{"compound": "InGa₂As₃", "space_group": "I4̄m2", "method": "GFN1-xTB (tight binding)", "polycrystalline shear modulus in the Voigt-Reuss-Hill approximation [GPa]": 23.01, "isotropic Young's modulus in the Voigt–Reuss–Hill (VRH) scheme [GPa]": 61.28, "stiffness matrix element C11 [GPa]": 95.93, "stiffness matrix element C12 [GPa]": 36.38, "stiffness matrix element C13 [GPa]": 49.38, "stiffness matrix element C33 [GPa]": 83.85}
{"compound": "CsRbO", "space_group": "F4̄3m", "system": "-1.5% (001) biaxial strain, out-of-plane dimension fixed", "method": "GGA-PBEsol", "static εr": 12}
{"compound": "YSc₂AlN₄", "space_group": "I4̄m2", "system": "-0.75% equibiaxial strain in (001)", "method": "PET-OMat-S (machine-learned potential)", "energy relative to the unstrained structure [meV/atom]": 1.566, "mean biaxial stress (tension positive) [GPa]": -2.872}
{"compound": "ordered Ta₀.₅Nb₁.₅CN", "space_group": "Pmm2", "system": "+1.5% equibiaxial strain in (001)", "method": "WC", "D(E) averaged from about 0.2 eV below to about 0.2 eV above EF [states/eV per atom]": 0.570}
{"compound": "ZrSi2", "space_group": "Fddd", "method": "PW91", "D(E) averaged from about 0.2 eV below to about 0.2 eV above EF [states/eV per atom]": 0.337}
{"compound": "ordered Zr₀.₂₅Ti₀.₇₅Si", "space_group": "Pmm2", "system": "5 GPa", "method": "GGA-PBE", "computed band gap [eV]": 0.0}
{"compound": "NbWRu₂O₈", "space_group": "P2/m", "method": "r²SCAN", "remark": "doubtful: it includes the strain energy of another functional's geometry", "formation enthalpy [eV per atom]": -1.9}
{"compound": "cementite-type Co₃C", "system": "-3.6% [100] uniaxial strain, lateral dimensions fixed", "method": "GGA-PBEsol", "mean nearest-neighbor separation [Å]": 1.898, "shortest C–neighbor distance in the first coordination shell [Å]": 1.875, "distance from C to its farthest first-shell neighbor [Å]": 1.944}
{"compound": "ordered Si₀.₅Ge₀.₅", "space_group": "R3m", "measured": "Si0.5Ge0.5 (alloy, amorphous): optical gap = 1.45 eV (film, hydrogenated a-Si,Ge:H, about 50 at.% Ge, glow discharge, Tauc plot)", "method": "HSEsol", "computed band gap [eV]": 0.9}
{"compound": "18R-ZnS", "space_group": "R3m", "measured": "ZnS (4-layer polytype, P63mc): volume = 19.81 Å³/atom (diffraction)", "method": "GGA-PBE", "average volume per atom [Å³/atom]": 20}
{"compound": "HfW₂MoN₂", "space_group": "P4mm", "method": "SevenNet-0 (machine-learned potential)", "formation enthalpy [eV per atom]": -0.6}
{"compound": "ZrGeSi₂O₈", "space_group": "C2", "system": "-4.5% equibiaxial strain in (100)", "method": "HSE06@PBE", "computed Eg^dir [eV]": 6.344}